Computed values

GGA-PBE gives the (110) surface of Au (Fm-3m) (7.2 Å film) a workfunction of 4.92 eV. When the (110) surface of Au (Fm-3m) is measured, the work function is 5.37 eV (fcc, (110) face).
SevenNet-l3i5 (machine-learned potential) predicts that scandium aluminum indium oxide (ScAl2InO6) (#146) has an atomic volume of 10.3 Å3/atom.
PET-OMat-S (machine-learned potential) predicts that a two-dimensional crystal of indium aluminum gallium selenide (In2AlGaSe4) has an E_form of -0.55 eV atom⁻¹.
GGA-PBEsol predicts that the (11-20) surface of Si3CGe2 (P3m1) (7.3 Å film) has a workfunction of 4.70 eV.
GGA-PBEsol gives neutral Li_i in rock-salt tin telluride (#225) (32-atom cell, Sn-rich) (remark: doubtful) a defect formation energy of -0.40 eV.
PBE+D3(BJ) predicts that neutral H_i in Sn2S3Se (#156) (24-atom cell, from the pure elements) has a defect formation energy of 0.53 eV.
LDA predicts that a two-dimensional crystal of CeLaTeI2 (#160) (1 layer) has a total magnetic moment per atom of 0.23 μ_B/atom.
EAM (force field) gives the (0001) surface of intermetallic W3Re (#166) (4.5 Å film) a specific surface energy of 3.11 J m-2.
GGA-PBEsol predicts that the (010) surface of SnGeSi4 (#8) (8.0 Å film, hydrogen-capped) has a distance between the slab's top and bottom atomic planes, not counting H of 6.174 angstrom and a closest contact distance among atoms other than hydrogen of 2.341 angstrom.
GGA-PBEsol gives the (110) surface of intermetallic YCu (#221) (4.8 Å film) an electronic DOS in a window of about ±0.2 eV centered on the Fermi energy of 1.155 states/eV per atom.
GGA-PBEsol predicts that the (010) surface of TiSiN2O (#9) (11.6 Å film) has a computed VBM–CBM gap of 1.88 eV.
LDA predicts that the (001) surface of intermetallic Mg2LaNi (#63) (4.1 Å film) has a computed VBM–CBM gap of 0.00 eV.
AM05 gives Bi_Ti in TiHfCN (#119) (1 in 8) (remark: doubtful: it includes the strain energy of another functional's geometry) a ΔE_sub of 7.40 eV.
GGA-PBEsol predicts that the (100) surface of NiCo2Si6 (Immm) (3.8 Å film) has a workfunction of 4.81 eV.
MACE-MPA-0 (machine-learned potential) gives neutral Cd_Te (next to 4 Cd) in cadmium manganese telluride (Cd4MnTe5) (#82) (30-atom cell, from the pure elements) a defect formation energy of 2.19 eV.
WC predicts that Zn3Ag5 (Amm2) has an electronic DOS in a window of about ±0.4 eV centered on the Fermi energy of 0.277 states/eV per atom.